DFT results

Compound  Symmetry  System  experiment  Method  Result
monoclinic Mg₂CdTeSe₂  Cc  -  -  revTPSS  mean electron effective mass 0.17 m_e
face-centered cubic Pt  -  +2% uniaxial strain along [001]  unstrained Pt (Fm-3m): band gap = 0 eV (a metal, no gap)  HISS  calculated band gap 0.00 eV
monoclinic Cu₄SnSiS₆  Cm  -3.6% biaxial strain in the (001) plane, other dimensions held  -  GGA-PBEsol  lowest optical phonon at the zone centre (negative if imaginary) 55.71 cm⁻¹
orthorhombic ScLuTe₃  Cmc2₁  -  -  rVV10  formation energy -1.18 eV/atom